Simulation summary

Y$_{3}$InP$_{2}$N$_{2}$ (space group P4/mmm, No. 123) by SevenNet-0 (machine-learned potential) => volume 19.2 Å³ per atom
PtPdGeSi (space group Pmc21) by DFT (r2SCAN) => density of states within about 0.2 eV of the Fermi level 0.229 states/eV per atom
hafnium pentatelluride (space group Cmcm, No. 63), nanosheet, N = 2 layers by PBE+D3(BJ) => calculated band gap 0.00 eV; vs observed: bulk HfTe5 (Cmcm): band gap = 0.01 eV (single crystal, 4.2 K, magneto-infrared Landau level spectroscopy)
In$_{3}$NPAs (space group P3m1, No. 156) by PET-MAD-S 1.6 (machine-learned potential) (remark: without LO-TO splitting) => highest zone-center phonon 508 cm⁻¹
SrAlGe(11$\bar{2}$0) surface (space group P$\bar{6}$m2, No. 187), t$_{film}$ = 12.9 Å by PBEsol+SOC => work function 3.67 eV
PbSi$_{4}$CGe$_{4}$ (space group Imm2, No. 44), Sb atom occupying a Ge lattice site (site 1 of 4), doped with 5% antimony by DFT (r2SCAN) => density of states within about 0.4 eV of the Fermi level 0.158 states/eV per atom
HgZnSSe (space group R3m, No. 160) by MACE-MPA-0 (machine-learned potential) (remark: without LO-TO splitting) => highest zone-center phonon 272 cm⁻¹
CeAgSb$_{2}$(100) surface (space group P4/nmm, No. 129), t$_{film}$ = 6.5 Å by DFT-PBEsol => work function 3.98 eV
Cd8Zn4SeS7Te4 (space group P1) by DFT-PBEsol => formation energy -0.55 eV per atom
BaSrLiReO$_{6}$ (space group F$\bar{4}$3m, No. 216) by DFT-PBEsol => electron effective mass 0.91 electron masses
Pd$_{2}$GeSi (space group P4/mmm, No. 123) by DFT-PBE => formation energy -0.29 eV per atom
TaWTe4 (space group P-6m2), neutral W vacancy, 24-atom cell, from the pure elements by MACE-MPA-0 (machine-learned potential) (remark: doubtful: it includes the strain energy of another functional's geometry) => formation energy 1.22 eV
hcp sodium(0001) surface, t$_{film}$ = 6.2 Å by DFT-PBEsol => work function 3.03 eV; vs observed: Na (bcc, Im-3m): work function = 2.75 eV
Ni$_{3}$Sn$_{4}$(110) surface (space group C2/m, No. 12), t$_{film}$ = 3.9 Å by DFT (LDA) => density of states within about 0.2 eV of the Fermi level 0.790 states/eV per atom
sodium tetrasulfide (space group I$\bar{4}$2d, No. 122), neutral S vacancy defect (2-fold site), 24 atoms per supercell by DFT-PBE => calculated widest gap near the Fermi level 1.426 eV, calculated gap between filled and empty levels 1.426 eV
L21 AuAgZn$_{2}$, neutral Zn vacancy defect, 32 atoms per supercell, pure elements as reference by DFT-PBEsol => formation energy 0.74 eV